Computed values

Q: What does DFT (PBEsol) give for orthorhombic Nb₃VO₈ [C222, no. 21]?
A: The formation energy per atom is -2.60 eV atom⁻¹.

Task: estimate the DFT-LDA result for a sheet of Bi2Sb4Se6Te3 [C2/m] (1 layer).
Answer: formation energy per atom -0.14 eV atom⁻¹

Task: estimate the rSCAN result for orthorhombic Zn₂CdS₃ [Cmc2₁, no. 36] (remark: doubtful: it includes the strain energy of another functional's geometry).
Answer: formation energy per atom -0.93 eV atom⁻¹

Task: estimate the DFT (PBEsol) result for monoclinic BaSrSn₂O₄ [P2₁, no. 4].
Answer: formation energy per atom -2.08 eV atom⁻¹

Q: What does PET-OMat-S (machine-learned potential) give for rhombohedral Ag₄Bi₄Se₇S [R3m, no. 160]?
A: The formation energy per atom is -0.25 eV atom⁻¹.

Q: What does PBE+D3(BJ) give for rhombohedral WPBr [R3m, no. 160]?
A: The formation energy per atom is -0.17 eV atom⁻¹.

Q: What does PET-OMAD-S (machine-learned potential) give for rhombohedral CdSnAs₂ [R3̄m, no. 166]?
A: The formation energy per atom is -0.02 eV atom⁻¹.
Measurements on CdSnAs2 (I-42d) find a formation enthalpy of -60.7 kJ/mol.

Q: What does DFT (PBEsol) give for Pd2GeSi [Pmc21] (remark: doubtful: it includes the strain energy of another functional's geometry)?
A: The formation energy per atom is -0.51 eV atom⁻¹.

Task: estimate the PBEsol+D3(BJ) result for monoclinic In₄GaSb₃As₂ [Cm, no. 8].
Answer: formation energy per atom -0.06 eV atom⁻¹

Task: estimate the DFT-LDA result for orthorhombic CsRbPdBiAs [Amm2, no. 38].
Answer: formation energy per atom -0.50 eV atom⁻¹

Q: What does DFT (PBEsol) give for rhombohedral Ta₂Si₃C₅ [R3m, no. 160]?
A: The formation energy per atom is 0.03 eV atom⁻¹.

Task: estimate the BLYP result for beta-TaNO (remark: doubtful: it includes the strain energy of another functional's geometry).
Answer: formation energy per atom -1.92 eV atom⁻¹

Task: estimate the r2SCAN meta-GGA result for monoclinic BaAu₂PbO₄ [C2/m, no. 12] (remark: doubtful: it includes the strain energy of another functional's geometry).
Answer: formation energy per atom -1.15 eV atom⁻¹

Task: estimate the MACE-MPA-0 (machine-learned potential) result for tetragonal Pb₃SnTeS₃ [P4/mmm, no. 123].
Answer: formation energy per atom -0.45 eV atom⁻¹

Task: estimate the MACE-MPA-0 (machine-learned potential) result for monoclinic ordered TaAs₁.₅P₀.₅ [C2/m, no. 12].
Answer: formation energy per atom -0.48 eV atom⁻¹

Task: estimate the r2SCAN meta-GGA result for otavite (CdCO3) [R-3c].
Answer: formation energy per atom -1.53 eV atom⁻¹
In the lab, CdCO3 (R-3c) shows a formation enthalpy of -750.6 kJ/mol.

Q: What does r2SCAN meta-GGA give for rutile HfO₂ (remark: doubtful: it includes the strain energy of another functional's geometry)?
A: The formation energy per atom is -3.89 eV atom⁻¹.
In the lab, HfO2 (phase not stated) shows a formation enthalpy of -271.5 kcal/mol (298 K).

Task: estimate the PET-MAD-S 1.6 (machine-learned potential) result for 3R-MoTe₂ (remark: doubtful: it includes the strain energy of another functional's geometry).
Answer: formation energy per atom -0.31 eV atom⁻¹
Measurements on MoTe2 (P21/m) find a formation enthalpy of -84 kJ/mol (powder, 298.15 K, quoted from O'Hare and Hope).

Q: What does r²SCAN+rVV10 give for GeBi2Te4 [R3m]?
A: The formation energy per atom is -0.18 eV atom⁻¹.
Experimentally, GeBi2Te4 (R-3m) has a formation enthalpy of -149.8 kJ/mol (powder, 298 K, EMF of concentration cells).

Task: estimate the DFT (PBEsol) result for monoclinic In₃GaAl₂As₆ [Pm, no. 6].
Answer: formation energy per atom -0.28 eV atom⁻¹

Q: What does DFT (PBEsol) give for rhombohedral Mg₃P₂O₈ [R3̄m, no. 166]?
A: The formation energy per atom is -2.56 eV atom⁻¹.
Measurements on Mg3P2O8 (P21/c) find a formation enthalpy of -3780 kJ/mol (powder, 298 K, tabulated thermochemical value).

Q: What does PBE+D3 give for orthorhombic CdZn₃Se₂Te₂ [Cmm2, no. 35]?
A: The formation energy per atom is -0.53 eV atom⁻¹.

Q: What does vdW-DF2 give for orthorhombic MgCdZn₂O₄ [Amm2, no. 38] (remark: doubtful: it includes the strain energy of another functional's geometry)?
A: The formation energy per atom is -1.94 eV atom⁻¹.

Task: estimate the DFT (PBE) result for NaTl-type LiZn [Fd-3m].
Answer: formation energy per atom -0.21 eV atom⁻¹

Task: estimate the MACE-MPA-0 (machine-learned potential) result for tetragonal CoNi₂Cu₂ [I4/mmm, no. 139].
Answer: formation energy per atom -0.02 eV atom⁻¹

Q: What does r²SCAN+rVV10 give for rhombohedral Pb₃Si₅ [R3m, no. 160] (remark: doubtful: it includes the strain energy of another functional's geometry)?
A: The formation energy per atom is 0.37 eV atom⁻¹.

Q: What does DFT (PBEsol) give for V2RuCoGe2 [Pmn21]?
A: The formation energy per atom is -0.28 eV atom⁻¹.

Q: What does PET-MAD-S 1.6+D3(BJ) (machine-learned potential) give for vacancy-ordered double perovskite Rb₂SnCl₆?
A: The formation energy per atom is -1.84 eV atom⁻¹.
As measured, it has a formation enthalpy of -1529 kJ/mol, or -1.761 eV/atom (single crystal, 298 K).

Task: estimate the revPBE+D3(BJ) result for phenacite-type Ge₃N₄ (remark: doubtful: it includes the strain energy of another functional's geometry).
Answer: formation energy per atom -0.03 eV atom⁻¹
As measured, Ge3N4 (phase not stated) has a formation enthalpy of -63 kJ/mol.

Q: What does PET-OMAD-S (machine-learned potential) give for a 2D form of TiW₂SSe₅?
A: The formation energy per atom is -0.76 eV atom⁻¹.

Task: estimate the MACE-MPA-0+D3(BJ) (machine-learned potential) result for rhombohedral GaLuIn₂O₆ [R3, no. 146].
Answer: formation energy per atom -2.37 eV atom⁻¹

Q: What does r²SCAN+rVV10 give for monoclinic ordered WS₀.₇₅Te₁.₂₅ [Pm, no. 6] (remark: doubtful: it includes the strain energy of another functional's geometry)?
A: The formation energy per atom is -0.32 eV atom⁻¹.